Simulation summary

Compound  Space group  measured  Method  Remark  Result
Cl2FKMg  P4/mmm  -  r2SCAN + SOC  -  SOC-induced valence-band spin splitting 0.00 meV; valence-band spin-splitting constant 0.00 eV Å; spin-splitting energy ΔE (CB) 0.00 meV; conduction-band spin-splitting coefficient α 0.00 eV Å
F5KORb2Ru  I4mm  -  DFT (r2SCAN)  -  volume 17.8 A^3/atom
SbSe3Y  P21/m  -  hybrid DFT (HSE06)  -  calculated electronic band gap 1.33 eV
C14H24Cl12MnN8Nb6  Fm-3m  -  r2SCAN+rVV10  -  11 component of the elastic stiffness tensor in Voigt notation 59.6 GPa; 12 component of the elastic stiffness tensor in Voigt notation 17.2 GPa; 44 component of the elastic stiffness tensor in Voigt notation 5.7 GPa
intermetallic TiIr2  C2/m  -  DFT (r2SCAN)  -  E_form -0.81 eV per atom
yttrium manganese boride Y2Mn5B4  Fmmm  -  DFT (r2SCAN)  -  450 nm reflectance 44 %; 550 nm reflectance 46 %; 633 nm reflectance 46 %; 650 nm reflectance 47 %
intermetallic ZrNb3V8  P3m1  -  DFT (r2SCAN)  -  bare plasma frequency ω_pl 2.57 eV; root-mean-square Fermi velocity 1.71 ×10⁵ m/s; electrical resistivity times electron MFP 14.1 ×10⁻¹⁶ Ω m²; ω_p,min 2.52 eV; maximum plasma frequency 2.59 eV; product of resistivity and electron mean free path along the most favourable axis 13.5 ×10⁻¹⁶ Ω m²
SrCa2Zn2In2  R-3m  -  DFT (r2SCAN)  -  450 nm reflectance 48 %; 550 nm reflectance 60 %; 633 nm reflectance 62 %; 650 nm reflectance 61 %
barium zinc gallium germanide BaZnGa2Ge  Imm2  -  DFT (r2SCAN)  -  Zn quadrupolar coupling magnitude 8.09 MHz; highest Zn NQR frequency 2.30 MHz; Ge-site V_zz -5.06 ×10²¹ V/m²; EFG asymmetry (Ge) 0.13; Ge quadrupolar coupling magnitude 24.0 MHz; highest Ge NQR frequency 3.99 MHz
intermetallic TiCr2Mn  F-43m  -  DFT (r2SCAN)  -  E_form 0.04 eV per atom
barium iridium indium germanide BaIr4In2Ge4  I-42m  -  DFT (r2SCAN)  -  In quadrupolar coupling magnitude 416 MHz; highest In NQR frequency 68.0 MHz; Ge-site V_zz -18.4 ×10²¹ V/m²; EFG asymmetry (Ge) 0.19; Ge quadrupolar coupling magnitude 87.0 MHz; highest Ge NQR frequency 14.5 MHz
ordered SbTe0.5Se2.5  Cmcm  -  hybrid DFT (HSE06)  -  calculated electronic band gap 0.00 eV
As2BaO7Zn  P21/c  volume = 14.57 Å³/atom (293 K, diffraction)  DFT (r2SCAN)  -  volume 14.7 A^3/atom
calcium zinc cobalt fluoride CaZnCoF6  P-31c  -  r2SCAN+U  -  spontaneous magnetization 0.30 T
scandium hafnium tantalum nitride Sc4Hf3TaN8  R-3m  -  DFT (r2SCAN)  metallic, and in good metals electrons carry most of the heat  K/G 1.36; longitudinal speed of sound 7.35 km s⁻¹; shear sound velocity 4.48 km s⁻¹; mean sound speed 4.95 km s⁻¹; Debye temperature θ_D 657 K; minimum lattice thermal conductivity κ_min 1.8 W/mK
Ga2Se2S  Cc  -  DFT (r2SCAN)  -  shear modulus G 23.7 GPa; modulus of elasticity in tension 57.7 GPa; Poisson's ratio σ 0.22; crystal density 4.48 g/cm³; bulk modulus B 32.9 GPa; A^U 0.36
tungsten molybdenum manganese boride WMo2MnB4  Amm2  -  DFT (r2SCAN)  -  magnetic moment on the tungsten atom -0.10 Bohr magnetons; magnetic moment on the manganese atom 2.63 Bohr magnetons
Rb2MgPu3O12  P-1  -  r2SCAN+U  -  spontaneous magnetization 0.076 T
strontium gold aluminum germanide Sr3AuAl3Ge2  P-62m  -  DFT (r2SCAN)  -  Sr-site V_zz 2.15 ×10²¹ V/m²; EFG asymmetry (Sr) 0.46; Sr quadrupolar coupling magnitude 15.8 MHz; highest Sr NQR frequency 2.59 MHz; Al-site V_zz -1.27 ×10²¹ V/m²; EFG asymmetry (Al) 0.34
yttrium iron silicide YFe2Si3  Cmcm  -  DFT (r2SCAN)  -  E_form -0.46 eV per atom
trirubidium arsenate (Rb3AsO4)  Pnma  -  DFT (r2SCAN)  -  11 component of the elastic stiffness tensor in Voigt notation 52.9 GPa; 12 component of the elastic stiffness tensor in Voigt notation 24.4 GPa; 13 component of the elastic stiffness tensor in Voigt notation 29.8 GPa; 22 component of the elastic stiffness tensor in Voigt notation 53.9 GPa; 23 component of the elastic stiffness tensor in Voigt notation 24.0 GPa; 33 component of the elastic stiffness tensor in Voigt notation 52.7 GPa
Hf3MnB7  Cmcm  -  DFT (r2SCAN)  -  magnetic moment on the manganese atom 1.70 Bohr magnetons
BaNbO8P2  C2/m  -  DFT (r2SCAN)  -  largest spin magnetic moment in an atom-centered sphere 0.46 Bohr magnetons
zinc manganese chloride Zn2MnCl6  C2/c  -  r2SCAN+U+rVV10 shifted to the HSE06 gap  -  absorption threshold for vertical transitions at α = 1 μm⁻¹ 5.37 eV; calculated offset of the absorption onset above the band gap 0.41 eV; absorption threshold for vertical transitions at α = 10 μm⁻¹ 6.06 eV; direct optical absorption coefficient α at λ = 589 nm 0.00 per μm; ideal PCE at 0.5 μm absorber thickness (direct transitions only) 0.0 %